First-principles data

r²SCAN run on Sc₃InS₆ in R3, No. 146 finished: r2SCAN Boltzmann-transport lattice thermal conductivity κl along the best-conducting direction at 300 K = 3.14 W/m-K
AMSET (on r2SCAN's bands) run on CdGaAsS in I2₁2₁2₁, No. 24 finished: μn (photodiode) = 812.3 cm2/V·s, hole mobility in the photodiode = 88.9 cm2/V·s
LDA run on YCu₂Ga in Fm3̄m, No. 225 finished: bulk elastic modulus = 114 GPa
r²SCAN run on open-framework Si (Si24) finished: bulk elastic modulus = 84 GPa; vs experiment: bulk modulus 91 GPa (powder, synchrotron X-ray diffraction in a diamond anvil cell)